DFT results

Calculations on Mo2AlC (No. 166) with PBEsol yield a V/N of 13.2 Å³ per atom.
With GAM, we obtain for NiZnAs (P4/nmm) a V/N of 14.9 Å³ per atom.
With PBEsol, we obtain for Y2AuCu (Amm2) a V/N of 22.0 Å³ per atom.
As measured, unstrained RuAl (Pm-3m) has a volume of 13.39 Å³/atom (diffraction). With PBEsol, we obtain for CsCl-type RuAl (+1% biaxial strain in the (110) plane) a V/N of 13.3 Å³ per atom.